Calculated properties

We ran PET-OMat-S (machine-learned potential) on Ni1 O6 Sr2 Te1 (space group I4/m, tetragonal) (remark: not the ground state) and found that its atomic volume is 12.8 Å³/atom. As measured, Ni1 O6 Sr2 Te1 (C2/m) has a volume of 12.34 Å³/atom (diffraction).

We ran PBEsol on As1 In3 P2 (space group P3m1, trigonal) and found that its atomic volume is 26.3 Å³/atom.